Calculated properties

Li₂GeWO₆ (space group R3̄)
functional: HSE06@PBE
calculated minimum direct band gap: 4.686 eV

KBiHf₂O₆ (space group Amm2), under 8 GPa pressure
functional: DFT-PBE
calculated minimum direct band gap: 4.103 eV

CdZn₃S₂Te₂ (space group P4̄m2), +0.8% biaxial strain parallel to (001)
functional: HSE06@PBE
calculated minimum direct band gap: 1.603 eV

Si₂GeN₄ (space group P2₁/m), uniaxial strain ∥ [010]: +1%
functional: DFT-PBE
calculated minimum direct band gap: 3.818 eV

In₆Al₂P₇As (space group P3m1)
functional: r2SCAN+rVV10
calculated minimum direct band gap: 1.421 eV

1T-HfS2 (space group P-3m1), +3% biaxial strain in the (0001) plane
functional: DFT-PBE
calculated minimum direct band gap: 1.633 eV

boron phosphide (BP) (space group F4̄3m), same cell size and shape as BAs
functional: DFT-HSE06
calculated minimum direct band gap: 4.169 eV
expt.: BP (F-43m): smallest direct gap = 4.25 eV (film, photo- and electroreflectance)

HfZrS3Se (space group P3m1), +3.6% biaxial strain in the (0001) plane, other dimensions held
functional: GW (G0W0 from PBE)
calculated minimum direct band gap: 2.127 eV

barium hexafluorostannate (BaSnF₆) (space group R3̄)
functional: DFT-PBEsol
calculated minimum direct band gap: 5.616 eV

Na₂Sb₂TeSe₃ (space group Pm), -3% biaxial strain parallel to (001)
functional: mBJ
calculated minimum direct band gap: 1.602 eV

germanium dioxide (GeO₂) (space group C222₁), -1% biaxial strain parallel to (001)
functional: HSE06@PBE
calculated minimum direct band gap: 5.415 eV
expt.: unstrained GeO2 (rutile, P42/mnm): band gap = 4.6 eV

MgGa2SiO6 (space group P-6m2)
functional: DFT-HSE06
calculated minimum direct band gap: 2.033 eV

GeSi₄ (space group R3m), -1.5% biaxial strain parallel to (0001)
functional: GFN1-xTB (tight binding)
calculated minimum direct band gap: 0.998 eV

Al₃P₂Sb (space group P3m1)
functional: DFT-HSE06
calculated minimum direct band gap: 1.467 eV

LaBiGa2O6 (space group R3)
functional: HSE06@PBE
calculated minimum direct band gap: 4.595 eV

wurtzite H₄NF
functional: DFT-PBEsol
calculated minimum direct band gap: 6.865 eV

GaSbSeTe2, sheet
functional: DFT (LDA)
remark: doubtful: the gap is so narrow that the bands may be crossed or inverted
calculated minimum direct band gap: 0.752 eV

ilmenite-type lithium niobate (space group R3̄)
functional: GW (G0W0 from PBE)
calculated minimum direct band gap: 5.756 eV
expt.: LiNbO3 (R3c): smallest direct gap = 4.12 eV (optical absorption)

YSc₄GaN₆ (space group P4mm), under 6 GPa pressure
functional: DFT-HSE06
calculated minimum direct band gap: 0.936 eV

CuAu-ordered GaAlN₂ (space group P4̄m2), under +3% shear between [110] and [001]
functional: GW (G0W0 from PBE)
calculated minimum direct band gap: 4.000 eV

MoSTe (space group R3m), +1.2% biaxial strain in the (0001) plane
functional: HSE06@PBE
calculated minimum direct band gap: 1.954 eV

GaAl3As4 (space group Amm2), -3% uniaxial strain along [100]
functional: r2SCAN+D3(BJ)-ATM
calculated minimum direct band gap: 1.447 eV
expt.: unstrained Ga0.25Al0.75As (alloy, F-43m): smallest direct gap = 2.42 eV (300 K, Schottky barrier photoresponse)

BiCuSeO (space group P4/nmm), under 5 GPa pressure
functional: DFT-HSE06
calculated minimum direct band gap: 1.490 eV

MgBr2 (space group P63/mmc)
functional: HSE06@PBE
calculated minimum direct band gap: 3.920 eV
expt.: MgBr2 (P-3m1): band gap = 8.2 eV